Simulation summary

- orthorhombic La4Mn3FeSi4 (space group Pmm2), +3% biaxial strain in the (001) plane, other dimensions held: WC (remark: doubtful) magnetic moment per atom 0.43 μB per atom
- trigonal TiMo2AlCo8 (space group P3m1): EAM (force field) volume per atom 13.1 A^3/atom
- monoclinic CdMnTe2 (space group Cm), -1.5% uniaxial strain along [100]: SevenNet-l3i5 (machine-learned potential) volume per atom 34.0 A^3/atom
- SnPtSe4, 2D form: LDA calculated smallest direct gap 1.185 eV
- HfRuSi (space group F-43m): PBE DOS within ~0.2 eV of E_F 1.293 states/eV per atom, average band velocity magnitude at E_F 3.008 10⁵ m/s
- trigonal ordered In0.5Sc0.5N (space group P3m1): LDA (remark: doubtful) hole effective mass (harmonic mean over directions) 0.627 m₀
- rock-salt BaSe: HSE06@PBE calculated VBM–CBM gap 2.79 eV [lab value: band gap 3.6 eV]
- GeTe, sheet: PBEsol ionization energy 4.17 eV
- orthorhombic ordered InP0.75As0.25 (space group Amm2), -1% uniaxial strain along [001]: PBEsol strain energy 0.444 meV atom⁻¹, uniaxial stress (tension positive) -0.532 GPa
- monoclinic CoPt2NiSi4 (space group Pm), -1% uniaxial strain along [001]: PBEsol DOS within ~0.2 eV of E_F 0.259 states/eV per atom, strain energy 0.885 meV atom⁻¹, uniaxial stress (tension positive) -2.087 GPa
- rhombohedral InBNSb (space group R3m), +1.5% uniaxial strain along [11-20]: SevenNet-l3i5 (machine-learned potential) volume per atom 18.5 A^3/atom
- Hf3SnO8 (space group P-4m2), at 2 GPa: r²SCAN unit cell dimension a 3.553 angstrom, c 10.44 angstrom, volumetric mass density 9.857 g/cc, average nearest-neighbor distance 2.038 angstrom, minimum first-shell distance around Hf 2.034 angstrom, longest Hf–neighbour distance in the first coordination sphere 2.039 angstrom